First-principles data

crystal  symmetry  theory  cell volume per atom [Å³ per atom]  measured
B2 MgAg  Pm-3m  RPBE  19.3  volume = 18.00 Å³/atom (diffraction)
half-Heusler TiCoSb  F-43m  LAK  17.4  -
B1 AgF  -  optB88-vdW  15.3  volume = 14.89 Å³/atom (diffraction)
Pr2Te4O11  C2/c, no. 15  vdW-DF2  17.0  volume = 15.30 Å³/atom (diffraction)
rutile GeO2  P42/mnm  rev-vdW-DF2  9.6  volume = 9.26 Å³/atom (diffraction)
antifluorite Na2Se  -  LAK  25.6  volume = 26.31 Å³/atom (diffraction)
AgSbO3  Fd-3m  revPBE  14.5  volume = 13.44 Å³/atom (298 K, diffraction)
L21 Ru2TiSi  -  HSE06+D3  12.6  -
α-Ag3VO4  -  DFT-PBE  15.4  volume = 14.58 Å³/atom (100 K, diffraction)
yellow-phase CsPbI3  -  PBE0  47.3  volume = 44.39 Å³/atom (293 K, diffraction)
1:2 ordered perovskite Ba3MgTa2O9  -  DFT-PBEsol  13.5  volume = 13.65 Å³/atom (diffraction)
LiBH4  Pnma  vdW-DF-cx  8.6  -
TlAsS2  P21/c  DFT-PBE  29.0  volume = 25.65 Å³/atom (diffraction)
cubic ZrC  -  vdW-DF2  13.8  volume = 12.98 Å³/atom (298 K, diffraction)
luberoite (Pt5Se4)  -  BEEF-vdW  19.7  volume = 18.35 Å³/atom (diffraction)
RbCuZrS3  Cmcm, no. 63  HSE06+D3  21.2  -